Calculated properties

SrPtAuZn (R3m) by r2SCAN meta-GGA => calculated band gap 0.0 eV
Cd2HgBe2Se5 (#160) by HSE06 hybrid DFT => calculated band gap 1.4 eV
CuAl5 (#2), using the AgAl5 cell parameters by HSE06 hybrid DFT => calculated band gap 0.0 eV
ordered Sn0.6Ge0.4S2 (#164) by rVV10 => calculated band gap 0.4 eV
magnesium germanium nitride (#166), uniaxially strained by +1% along [11-20] by DFT-LDA => calculated band gap 2.2 eV [experiment: MgGeN2 (Pna21): band gap = 4.28 eV (film, optical transmittance)]
pyrite-type titania by DD-RSH-CAM => calculated band gap 3.5 eV [experiment: TiO2 (anatase, I41/amd): band gap = 3.2 eV]
ordered Mg0.4Cd0.6S (#160) by rev-vdW-DF2 => calculated band gap 1.5 eV
Rb2Na2SeTe (P4mm) by HSE06 hybrid DFT => calculated band gap 2.7 eV